{"compound": "α-CsPbI3", "space_group": "Pm-3m", "method": "r²SCAN", "computed band gap [eV]": 1.73}
{"compound": "BiGaO3", "space_group": "C2/m", "system": "+0.8% [001] uniaxial strain", "method": "HSE06@PBE", "computed band gap [eV]": 2.66}
{"compound": "rhombohedral barium titanium oxide", "system": "ε_biax = +1.6% in the (10-10) plane", "method": "HSE", "computed band gap [eV]": 4.05, "lab value": "BaTiO3 (P4mm): band gap = 3.3 eV (n-type)"}
{"compound": "RbGaO2", "space_group": "Fd-3m", "method": "r²SCAN", "computed band gap [eV]": 3.31}
{"compound": "zinc metasilicate ilmenite", "system": "+1.5% [1-100] uniaxial strain", "method": "PBE0", "computed band gap [eV]": 6.15}
{"compound": "Ba2ZrTiO6", "space_group": "Pmm2", "system": "ε_biax = +1% in the (010) plane", "method": "HSE", "computed band gap [eV]": 3.85, "lab value": "unstrained Ba2ZrTiO6 (alloy, Pm-3m): band gap = 3.3 eV (diffuse reflectance)"}
{"compound": "zinc-blende ZnSe", "space_group": "F-43m", "system": "ε_biax = +1% in the (001) plane", "method": "GW (G0W0 from PBE)", "computed band gap [eV]": 2.27, "lab value": "unstrained ZnSe (sphalerite, F-43m): band gap = 2.58 eV (at Γ)"}
{"compound": "Ti2RuCu", "space_group": "P4/mmm", "method": "WC", "computed band gap [eV]": 0.00}
{"compound": "Fe2Co2PtNi", "space_group": "P4mm", "system": "ε_biax = -1.2% in the (001) plane", "method": "GGA-PBE", "computed band gap [eV]": 0.00}
{"compound": "In3AlO6", "space_group": "R3", "method": "DFT-LDA", "computed band gap [eV]": 1.47}
{"compound": "La3Ti2N3O4", "space_group": "Immm", "system": "same cell size and shape as La3Sn2N3O4", "method": "RPBE", "computed band gap [eV]": 0.77}
{"compound": "In3P2As", "space_group": "P3m1", "method": "GW (G0W0 from PBE)", "computed band gap [eV]": 0.67}
{"compound": "Ge8SSe7", "space_group": "Pm", "system": "+2.4% [010] uniaxial strain", "method": "rev-vdW-DF2", "computed band gap [eV]": 0.68}
{"compound": "CdZn3S4", "space_group": "P3m1", "system": "+6.75% shear strain between [0001] and [11-20]", "method": "HSE06@PBE", "computed band gap [eV]": 2.45, "lab value": "Cd0.25Zn0.75S (alloy, P63mc): band gap = 3.2 eV (film, optical absorption)"}
{"compound": "smithsonite (zinc(II) carbonate)", "space_group": "R-3c", "method": "GW (G0W0 from PBE)", "computed band gap [eV]": 5.95}
{"compound": "Ru2CoNiSi8", "space_group": "P2/m", "system": "at a pressure of 1.5 GPa", "method": "r2SCAN+rVV10", "computed band gap [eV]": 0.00}